1. CO2 (space group P4_2/mnm): r²SCAN+D3(BJ) lattice constant c 4.617 Å, density 1.743 g/cm³, mean distance to the nearest neighbour 1.160 Å; vs expt.: CO2 (cubic, Pa-3): density 1.56 g/cm³ (194 K)
2. Lu (space group P6_3/mmc), -0.75% [11-20] uniaxial strain: DFT (r2SCAN) lattice constant c 5.457 Å, density 10.06 g/cm³, mean distance to the nearest neighbour 3.394 Å, shortest distance from Lu to its first shell of neighbours 3.394 Å, longest distance from Lu to its first shell of neighbours 3.505 Å, mean transverse strain 0.170 %; vs expt.: unstrained Lu (hcp, P63/mmc): a = 3.503, c = 5.551 Å; unstrained Lu (α, hcp, P63/mmc): density 9.84 g/cm³ (293 K)
3. Co4Ag3 (space group R-3m), -1.5% [11-20] uniaxial strain: DFT (r2SCAN) lattice constant c 46.42 Å, density 9.742 g/cm³, mean distance to the nearest neighbour 2.495 Å, shortest distance from Ag to its first shell of neighbours 2.639 Å, longest distance from Ag to its first shell of neighbours 2.977 Å, mean transverse strain 0.494 %
4. Pd4Cd3Al (space group I4/mmm): DFT (r2SCAN) (remark: doubtful) lattice constant c 14.14 Å
5. CaSiF6 (space group R-3), -2% [0001] uniaxial strain: hybrid DFT (HSE06) lattice constant c 13.41 Å, mean distance to the nearest neighbour 1.764 Å, shortest distance from F to its first shell of neighbours 1.693 Å, longest distance from F to its first shell of neighbours 1.693 Å; vs expt.: unstrained CaSiF6 (R-3): a = 5.35, c = 13.583 Å (laboratory powder X-ray diffraction)
6. NdMgPO (space group R-3m), +0.8% biaxial strain in the (11-20) plane: DFT-PBEsol lattice constant c 31.16 Å, density 4.851 g/cm³, mean distance to the nearest neighbour 2.389 Å, shortest distance from Mg to its first shell of neighbours 2.477 Å, longest distance from Mg to its first shell of neighbours 3.005 Å, strain normal to the (11-20) plane -0.648 %
7. PtAgF6 (space group R-3), +1% [1-100] uniaxial strain: DFT (r2SCAN) lattice constant c 14.64 Å, density 6.352 g/cm³, mean distance to the nearest neighbour 1.976 Å, shortest distance from F to its first shell of neighbours 1.935 Å, longest distance from F to its first shell of neighbours 1.936 Å, mean transverse strain -0.380 %
8. Ca2RuAu3O6 (space group C2/m): DFT (r2SCAN) (remark: doubtful) lattice constant c 6.427 Å, mean distance from the Au site to its 2 nearest neighbours 2.018 Å